DFT results

CsCl-type YMg / RPBE / unit cell dimension a 3.848 Å [lab value: a = 3.81 Å (diffraction)]
TlInP₂Se₆ (#2) / BEEF-vdW / unit cell dimension a 6.661 Å / lattice constant b 8.095 Å / c-axis length 12.496 Å / unit-cell parameter α 101.86 deg / lattice parameter β 93.71 deg / unit cell angle ∠(a, b) 110.70 deg
AlB2-type LuB2 (P6/mmm) / r²SCAN+D3 / unit cell dimension a 3.217 Å / c-axis length 3.674 Å [lab value: a = 3.244, c = 3.706 Å (diffraction)]
Na₂SiO₃ (sodium metasilicate) (#36) / HSE06+D3 / unit cell dimension a 10.398 Å / lattice constant b 6.001 Å / c-axis length 4.739 Å [lab value: a = 10.43, b = 6.02, c = 4.81 Å (diffraction, on the paper's own axes)]
Na2In2GeSe6 (Cc) / optB86b-vdW / unit cell dimension a 12.772 Å / lattice constant b 8.132 Å / c-axis length 12.882 Å / lattice parameter β 108.95 deg
beryllonite (sodium beryllium phosphate) (#14) / revPBE / unit cell dimension a 8.333 Å / lattice constant b 8.010 Å / c-axis length 16.738 Å / lattice parameter β 119.75 deg
beta-potassium sulfate / r²SCAN+D4 / unit cell dimension a 7.424 Å / lattice constant b 5.709 Å / c-axis length 9.988 Å [lab value: a = 7.476, b = 5.763, c = 10.071 Å (diffraction, on the paper's own axes)]
B2 ScCu / r²SCAN+D4 / unit cell dimension a 3.224 Å [lab value: a = 3.257 Å (experimental lattice constant quoted from earlier work)]
rock-salt lanthanum phosphide / revTPSS / unit cell dimension a 6.035 Å [lab value: a = 6.025 Å (NaCl type)]
SiS2-type beryllium chloride / optB88-vdW / unit cell dimension a 5.136 Å / lattice constant b 9.688 Å / c-axis length 5.234 Å [lab value: a = 5.285, b = 9.807, c = 5.227 Å (diffraction, on the paper's own axes)]
hexagonal titanium diboride / vdW-DF2 / unit cell dimension a 3.044 Å / c-axis length 3.303 Å [lab value: a = 3.03 Å (hexagonal)]
BaCuTeF (#129) / optB88-vdW / unit cell dimension a 4.447 Å / c-axis length 9.325 Å [lab value: a = 4.43, c = 9.371 Å (cell quoted from ICSD entry 245624)]
CsCeCdSe₃ (#63) / PBEsol / unit cell dimension a 4.357 Å / lattice constant b 15.765 Å / c-axis length 11.251 Å [lab value: a = 4.388, b = 15.758, c = 11.424 Å (153 K, diffraction, on the paper's own axes)]
CuNb₃O₈ (#14) / optB88-vdW / unit cell dimension a 7.552 Å / lattice constant b 5.085 Å / c-axis length 15.354 Å / lattice parameter β 107.20 deg [lab value: a = 7.536 Å (powder X-ray diffraction, on the paper's own axes)]
cubic lutetium dihydride / AM05 / unit cell dimension a 4.971 Å [lab value: a = 5.033 Å (fluorite type)]
L12 FePt₃ / r²SCAN+D4 / unit cell dimension a 3.874 Å [lab value: a = 3.866 Å (isoferroplatinum)]